DFT results

| compound | symmetry | case | method | remark | result | experimental value |
|---|---|---|---|---|---|---|
| Ge3S2Se | P-3m1, #164 | - | PBE | - | shear modulus (Hill average) 46.32 GPa; Young's modulus (Hill average) 110.8 GPa; elastic constant C11 118.5 GPa; elastic constant C12 25.26 GPa; elastic constant C13 38.89 GPa; elastic constant C33 104.8 GPa | - |
| Nb3V2N5 | C2/m, #12 | - | PET-OMat-S (machine-learned potential) | not the ground state | shear modulus (Hill average) 54.53 GPa; Young's modulus (Hill average) 153.2 GPa; Poisson's ratio (Hill average) 0.405; longitudinal speed of sound in a polycrystal 6.817 km/s; transverse speed of sound in a polycrystal 2.730 km/s; elastic Debye temperature 424.2 K | - |
| CsCl-type IrAl | - | - | SevenNet-l3i5 (machine-learned potential) | - | shear modulus (Hill average) 42.03 GPa; Young's modulus (Hill average) 119.0 GPa; elastic constant C11 253.1 GPa; elastic constant C12 228.9 GPa; elastic constant C44 90.15 GPa | - |
| SnPbSi6 | R3m, #160 | - | GFN1-xTB (tight binding) | - | shear modulus (Hill average) 13.13 GPa; Young's modulus (Hill average) 35.99 GPa; elastic constant C11 93.12 GPa; elastic constant C12 43.93 GPa; elastic constant C13 21.54 GPa; elastic constant C33 68.24 GPa | - |
| ST12 C | - | - | PET-OMat-S (machine-learned potential) | - | shear modulus (Hill average) 511.1 GPa; Young's modulus (Hill average) 1076 GPa; energy relative to the R-3 structure 74.15 meV/atom; Poisson's ratio (Hill average) 0.053; Vickers hardness (empirical estimate) 77.18 GPa; longitudinal speed of sound in a polycrystal 17.54 km/s | C (diamond, Fd-3m): shear modulus 535 GPa (isotropic average), Young's modulus 1200 GPa (approximate value), Poisson's ratio 0.07 (298 K), Vickers hardness 100 GPa (microhardness), longitudinal speed of sound 18350 m/s, or 18.35 km/s (293 K) |
| BaSr2Sn3O9 | P-3m1, #164 | - | rigid-ion Morse (force field) | - | shear modulus (Hill average) 92.13 GPa; Young's modulus (Hill average) 230.6 GPa; elastic constant C11 277.9 GPa; elastic constant C12 92.96 GPa; elastic constant C13 93.46 GPa; elastic constant C33 275.7 GPa | - |
| La2MnFeSi2 | P-4m2, #115 | - | SevenNet-l3i5 (machine-learned potential) | - | shear modulus (Hill average) 27.32 GPa; Young's modulus (Hill average) 71.25 GPa; elastic constant C11 117.0 GPa; elastic constant C12 32.66 GPa; elastic constant C13 44.95 GPa; elastic constant C33 74.39 GPa | - |
| trigonal Te | P3121 | - | PET-OMat-S (machine-learned potential) | - | shear modulus (Hill average) 11.56 GPa; Young's modulus (Hill average) 29.94 GPa; elastic constant C11 32.33 GPa; elastic constant C12 15.32 GPa; elastic constant C13 20.59 GPa; elastic constant C33 49.28 GPa | shear modulus 16.7 GPa (A8), Young's modulus 41.2 GPa (A8), C11 32.57 GPa (trigonal, single crystal, 298 K), C12 8.45 GPa (single crystal), C13 24.5 GPa (single crystal), C33 71 GPa (single crystal) |
| S | P3_121, #152 | - | LDA | - | shear modulus (Hill average) 11.18 GPa; Young's modulus (Hill average) 28.80 GPa; elastic constant C11 20.14 GPa; elastic constant C12 9.20 GPa; elastic constant C13 21.56 GPa | S (Fddd): Young's modulus 19.5 GPa; S (orthorhombic, Fddd): shear modulus 5.3 GPa (single crystal, 298 K, isotropic aggregate value) |
| CuSi2 | I4/mcm, #140 | - | PET-OMat-S (machine-learned potential) | - | shear modulus (Hill average) 18.10 GPa; Young's modulus (Hill average) 51.36 GPa; elastic constant C11 166.0 GPa; elastic constant C12 67.94 GPa; elastic constant C13 78.43 GPa; elastic constant C33 164.9 GPa | - |
| MgY4ScRu2 | R-3m, #166 | - | PET-OMat-S (machine-learned potential) | - | shear modulus (Hill average) 11.41 GPa; Young's modulus (Hill average) 32.44 GPa; elastic constant C11 83.57 GPa; elastic constant C12 61.14 GPa; elastic constant C13 61.15 GPa; elastic constant C33 85.85 GPa | - |
| ordered Cd0.5Hg0.5Cl2 | C2/m, #12 | - | r²SCAN+D3(BJ) | - | shear modulus (Hill average) 8.31 GPa; Young's modulus (Hill average) 22.19 GPa | - |
| PbSi9 | R3m, #160 | - | PET-OMat-S (machine-learned potential) | - | shear modulus (Hill average) 44.69 GPa; Young's modulus (Hill average) 111.4 GPa; elastic constant C11 137.4 GPa; elastic constant C12 39.90 GPa; elastic constant C13 39.65 GPa; elastic constant C33 147.2 GPa | - |
| ordered Sn0.125Si0.875C | P3m1, #156 | - | PET-OMAD-S (machine-learned potential) | - | shear modulus (Hill average) 148.3 GPa; Young's modulus (Hill average) 356.7 GPa; elastic constant C11 427.5 GPa; elastic constant C12 106.8 GPa; elastic constant C13 58.91 GPa; elastic constant C33 493.6 GPa | - |
| γ-Si3N4 | Fd-3m | - | GFN1-xTB (tight binding) | - | shear modulus (Hill average) 187.2 GPa; Young's modulus (Hill average) 447.5 GPa; energy relative to the P63/m structure 68.28 meV/atom | shear modulus 148 GPa (γ, spinel, nanoindentation), Young's modulus 583.8 GPa (cubic spinel (gamma), ceramic, Brillouin scattering) |
| Ga3NAs2 | P3m1, #156 | - | PET-OMat-S (machine-learned potential) | - | shear modulus (Hill average) 35.57 GPa; Young's modulus (Hill average) 91.63 GPa; elastic constant C11 113.2 GPa; elastic constant C12 53.87 GPa; elastic constant C13 38.70 GPa; elastic constant C33 162.0 GPa | - |
| ZnSnN2 | R-3m, #166 | in the unit cell of ZnGeN2 | MACE-MPA-0 (machine-learned potential) | - | shear modulus (Hill average) 109.8 GPa; Young's modulus (Hill average) 296.0 GPa; elastic constant C11 531.4 GPa; elastic constant C12 267.8 GPa; elastic constant C13 206.3 GPa; elastic constant C33 493.3 GPa | - |
| YSc2AlN4 | I4/mmm | - | SevenNet-l3i5 (machine-learned potential) | - | shear modulus (Hill average) 120.3 GPa; Young's modulus (Hill average) 296.6 GPa; elastic constant C11 312.8 GPa; elastic constant C12 92.98 GPa; elastic constant C13 114.5 GPa; elastic constant C33 413.0 GPa | - |
| Hg3S2Te | P3m1, #156 | - | Stillinger-Weber (force field) | - | shear modulus (Hill average) 17.57 GPa; Young's modulus (Hill average) 47.69 GPa; elastic constant C11 77.12 GPa; elastic constant C12 43.32 GPa; elastic constant C13 43.00 GPa; elastic constant C33 90.27 GPa | - |
| RuGe | Pm-3m, #221 | - | r2SCAN | - | shear modulus (Hill average) 73.29 GPa; Young's modulus (Hill average) 199.2 GPa; elastic constant C11 435.3 GPa; elastic constant C12 135.4 GPa; elastic constant C44 43.36 GPa; Poisson's ratio (Hill average) 0.359 | - |
| MgZnO2 | R-3m | - | PBE | - | shear modulus (Hill average) 72.23 GPa; Young's modulus (Hill average) 187.2 GPa; energy relative to the Cm structure 32.80 meV/atom | - |
| Hf2TiVN4 | P2/m, #10 | - | MACE-MPA-0 (machine-learned potential) | - | shear modulus (Hill average) 120.8 GPa; Young's modulus (Hill average) 309.1 GPa; Poisson's ratio (Hill average) 0.279; longitudinal speed of sound in a polycrystal 6.241 km/s; transverse speed of sound in a polycrystal 3.455 km/s; elastic Debye temperature 523.4 K | - |
| KNaHI | P4mm, #99 | - | PBE | - | shear modulus (Hill average) 4.01 GPa; Young's modulus (Hill average) 10.80 GPa; elastic constant C11 25.74 GPa; elastic constant C12 4.84 GPa; elastic constant C13 5.30 GPa | - |
| Ba2TiMnO6 | Fm-3m, #225 | - | PBEsol | not the ground state | shear modulus (Hill average) 116.3 GPa; Young's modulus (Hill average) 287.3 GPa; elastic constant C11 312.0 GPa; elastic constant C12 114.6 GPa; elastic constant C44 129.8 GPa; largest spin moment on one atom 2.586 μB | - |
| ordered In0.25Al0.75Sb0.5As0.5 | Amm2, #38 | - | PBEsol | - | shear modulus (Hill average) 30.05 GPa; Young's modulus (Hill average) 76.87 GPa; Poisson's ratio (Hill average) 0.279; Vickers hardness (empirical estimate) 4.537 GPa; longitudinal speed of sound in a polycrystal 4.674 km/s | - |
| TiCu | C2/m, #12 | - | EAM (force field) | doubtful: it relaxed to a cell whose proportions differ from the given one's by over 8% | shear modulus (Hill average) 31.13 GPa; Young's modulus (Hill average) 84.97 GPa; Poisson's ratio (Hill average) 0.365; longitudinal speed of sound in a polycrystal 4.914 km/s; transverse speed of sound in a polycrystal 2.267 km/s; elastic Debye temperature 306.5 K | Cu0.5Ti0.5 (alloy, amorphous): Debye temperature 326 K (calorimetric, melt-spun ribbon, from low-temperature T^3 term, pulse calorimetry); TiCu (amorphous): Poisson's ratio 0.36 (293 K); TiCu (amorphous): Young's modulus 98.1 GPa |
| ordered In0.5Ga0.5P | P-4m2, #115 | in the unit cell of InGaAs2 | PET-MAD-S 1.6 (machine-learned potential) | - | shear modulus (Hill average) 36.58 GPa; Young's modulus (Hill average) 85.82 GPa; elastic constant C11 96.57 GPa; elastic constant C12 7.18 GPa; elastic constant C13 26.33 GPa; elastic constant C33 80.93 GPa | - |
| MoZrTiN3 | P3m1, #156 | - | SevenNet-0 (machine-learned potential) | - | shear modulus (Hill average) 57.69 GPa; Young's modulus (Hill average) 160.5 GPa; elastic constant C11 318.6 GPa; elastic constant C12 197.0 GPa; elastic constant C13 217.4 GPa; elastic constant C33 308.2 GPa | - |
| MnCd3O4 | Pm-3m, #221 | - | PET-OMat-S (machine-learned potential) | not the ground state | shear modulus (Hill average) 45.88 GPa; Young's modulus (Hill average) 122.9 GPa; elastic constant C11 183.9 GPa; elastic constant C12 99.84 GPa; elastic constant C44 48.65 GPa | - |
| Zn6SSe3Te2 | P3m1 | - | PET-OMat-S (machine-learned potential) | - | shear modulus (Hill average) 24.98 GPa; Young's modulus (Hill average) 64.44 GPa; elastic constant C11 89.93 GPa; elastic constant C12 33.43 GPa; elastic constant C13 28.58 GPa; elastic constant C33 99.22 GPa | - |
| Y2MnNiO6 | P-6m2, #187 | - | MACE-MPA-0 (machine-learned potential) | - | shear modulus (Hill average) 56.16 GPa; Young's modulus (Hill average) 148.7 GPa; elastic constant C11 193.1 GPa; elastic constant C12 103.1 GPa; elastic constant C13 116.0 GPa; elastic constant C33 210.9 GPa | - |
| PbSi4C5 | I-4, #82 | - | PET-OMat-S (machine-learned potential) | - | shear modulus (Hill average) 143.6 GPa; Young's modulus (Hill average) 339.8 GPa; elastic constant C11 338.9 GPa; elastic constant C12 84.98 GPa; elastic constant C13 111.3 GPa; elastic constant C33 314.2 GPa | - |